{"formula": "ordered Si0.5Ge0.375Sn0.125", "sg": "Pm", "case": "-1.5% equibiaxial strain in (100)", "xc": "HSEsol", "computed minimum direct energy gap [eV]": 0.473}
{"formula": "GaAlP2", "sg": "P3m1", "case": "-3% uniaxial strain along [11-20], other dimensions held", "xc": "PBEsol", "E_strained − E_unstrained [meV/atom]": 9.297, "σ (uniaxial, tension positive) [GPa]": -5.003}
{"formula": "TaMoS2Se2", "sg": "P-6m2", "case": "+2.4% biaxial strain in the (0001) plane, other dimensions held", "xc": "PBE+D3(BJ)", "nearest-neighbor distance averaged over all atoms [Å]": 2.514, "minimum first-shell distance around Mo [Å]": 2.545, "maximum first-shell Mo–neighbour separation r_max [Å]": 2.545}
{"formula": "PbSiBr6", "sg": "C2", "xc": "revPBE+D3(BJ)", "computed electronic band gap [eV]": 1.99}
{"formula": "ordered AlP0.5As0.5", "sg": "P3m1", "case": "+3.6% shear, axes [1-100] and [0001]", "xc": "GFN1-xTB (tight binding)", "E_strained − E_unstrained [meV/atom]": 2.290, "σ_shear [GPa]": 0.943}
{"formula": "KRb3Ni2O4", "sg": "Amm2", "case": "+2.4% biaxial strain in the (001) plane", "xc": "LDA+U", "remark": "doubtful: it includes the strain energy of another functional's geometry", "E_strained − E_unstrained [meV/atom]": 20.75}
{"formula": "YLuO3", "sg": "P3m1", "case": "-3% biaxial strain in the (0001) plane, other dimensions held", "xc": "PBE", "hole effective mass (harmonic mean over directions) [m0]": 0.897, "E_strained − E_unstrained [meV/atom]": 32.46, "average in-plane stress (tensile positive) [GPa]": -13.40}
{"formula": "hexagonal CuSe", "case": "uniaxially strained by +2% along [0001]", "xc": "PET-OMAD-S (machine-learned potential)", "E_strained − E_unstrained [meV/atom]": 2.964, "σ (uniaxial, tension positive) [GPa]": 2.411}
{"formula": "CdNiGe2O4", "sg": "Cm", "xc": "rev-vdW-DF2", "formation energy [eV atom⁻¹]": -1.05}
{"formula": "SiGe5N8", "sg": "Pm", "xc": "PET-OMat-S (machine-learned potential)", "formation energy [eV atom⁻¹]": -0.27}
{"formula": "TaZn2", "sg": "Cmmm", "xc": "PBEsol", "V/N [Å^3/atom]": 15.0}
{"formula": "WP2", "sg": "C2/m", "case": "+2% biaxial strain in the (100) plane", "xc": "r2SCAN", "computed electronic band gap [eV]": 0.00, "measured": "unstrained WP2 (Cmc21): band gap = 0 eV (a metal, no gap)"}
{"formula": "NiPd3Co3Fe7", "sg": "P4mm", "xc": "MACE-MPA-0 (machine-learned potential)", "lowest optical phonon frequency at Γ (imaginary shown as negative) [1/cm]": 49.17}
{"formula": "ordered Na0.5Li0.5S", "sg": "P3m1", "xc": "WC", "electron effective mass [m0]": 0.50}
{"formula": "Hf2TaNbC4", "sg": "C2/m", "xc": "r2SCAN", "minimum first-shell distance around Ta [Å]": 2.242, "maximum first-shell Ta–neighbour separation r_max [Å]": 2.244}
{"formula": "ordered ZnS0.2Se0.8", "sg": "R3m", "case": "+1% equibiaxial strain in (0001)", "xc": "r2SCAN", "hole effective mass (harmonic mean over directions) [m0]": 0.311}
{"formula": "MoN", "sg": "P-62m", "case": "on the lattice of TaN", "xc": "PBE+SOC", "near-Fermi-level density of states (DOS, window half-width ≈ 0.2 eV) [states/eV per atom]": 1.009}
{"formula": "Be3Cd3SSe5", "sg": "P3m1", "xc": "PET-OMAD-S (machine-learned potential)", "lowest optical phonon frequency at Γ (imaginary shown as negative) [1/cm]": 22.54}
{"formula": "Cu2InGaO4", "sg": "P2/m", "xc": "LDA", "Debye temperature Θ_D from the average sound velocity [K]": 406.9}
{"formula": "AlGa2N3", "sg": "P3m1", "case": "+2% biaxial (11-20) strain at constant perpendicular cell length", "xc": "PBEsol", "nearest-neighbor distance averaged over all atoms [Å]": 1.943, "minimum first-shell distance around Ga [Å]": 1.955, "maximum first-shell Ga–neighbour separation r_max [Å]": 1.993}
{"formula": "WMo3", "sg": "P2/m", "xc": "r2SCAN", "near-Fermi-level density of states (DOS, window half-width ≈ 0.2 eV) [states/eV per atom]": 0.511, "mean magnitude of the group velocity on the Fermi surface [10⁵ m/s]": 7.614}
{"formula": "InBP2", "sg": "P3m1", "xc": "PET-MAD-S 1.6 (machine-learned potential)", "isotropic shear modulus μ (Hill approximation) [GPa]": 48.34, "E_Hill [GPa]": 122.9, "elastic stiffness coefficient c11 [GPa]": 135.5, "elastic stiffness coefficient c12 [GPa]": 47.92, "elastic stiffness coefficient c13 [GPa]": 54.11, "elastic stiffness coefficient c33 [GPa]": 254.1}
{"formula": "CuPt-ordered In0.5Ga0.5Sb", "xc": "LDA (VWN)", "total density of states (TDOS) at E_F [states/eV per atom]": 0.018}
{"formula": "SnZrMn2O6", "sg": "R3", "xc": "rigid-ion Morse (force field)", "bulk modulus B_0 [GPa]": 171}
{"formula": "ordered In0.5Al0.5N", "sg": "P3m1", "xc": "PBEsol", "V/N [Å^3/atom]": 12.9}
{"formula": "MnAs", "sg": "Fm-3m", "xc": "PBEsol", "near-Fermi-level density of states (DOS, window half-width ≈ 0.2 eV) [states/eV per atom]": 0.633, "mean magnitude of the group velocity on the Fermi surface [10⁵ m/s]": 6.250, "degree of spin polarisation around E_F [%]": -12.66, "maximum site-projected spin moment [Bohr magnetons]": 3.360, "relative energy E_rel (reference: Pnma structure) [meV/atom]": 309.8, "measured": "MnAs (NiAs type, P63/mmc): ordered moment = 2.7 μB (powder, for Mn, 293 K, magnetic form factor extrapolated to zero scattering vector, neutron diffraction)"}
{"formula": "SnPtS4", "sg": "C2/m", "case": "-2% biaxial strain in the (100) plane", "xc": "LDA", "hole effective mass (harmonic mean over directions) [m0]": 0.440, "E_strained − E_unstrained [meV/atom]": 8.936, "average in-plane stress (tensile positive) [GPa]": -3.704}
{"formula": "ZnGeN2", "sg": "R3m", "case": "at 3 gigapascals", "xc": "LAK", "computed electronic band gap [eV]": 0.00, "measured": "ZnGeN2 (beta-NaFeO2-type orthorhombic, Pna21) at ambient pressure: band gap = 3.4 eV (powder, UV-vis diffuse reflectance)"}
{"formula": "TaAs2", "sg": "I4/mmm", "xc": "PBEsol", "bulk modulus B_0 [GPa]": 160}
{"formula": "GaP", "sg": "R-3m", "xc": "HSE06@PBE", "computed electronic band gap [eV]": 1.43, "measured": "GaP (cubic (Td)): band gap = 2.35 eV (single crystal, indirect)"}
{"formula": "ordered HgS0.5Se0.5", "sg": "R-3m", "xc": "MS2", "near-Fermi-level density of states (DOS, window half-width ≈ 0.2 eV) [states/eV per atom]": 0.440, "mean magnitude of the group velocity on the Fermi surface [10⁵ m/s]": 4.836}
{"formula": "TiBaO3", "sg": "Amm2", "case": "uniaxial strain ∥ [100]: +4.5%, transverse dimensions constant", "xc": "PBE", "lowest optical phonon frequency at Γ (imaginary shown as negative) [1/cm]": -271.9, "average ε_∞": 5.604, "mean long-wavelength refractive index": 2.367, "measured": "unstrained TiBaO3 (P4mm): electronic permittivity = 5.76 (approximate, square of visible refractive index 2.4); unstrained TiBaO3 (orthorhombic, Amm2): refractive index = 2.395 (at 589 nm, least principal value)"}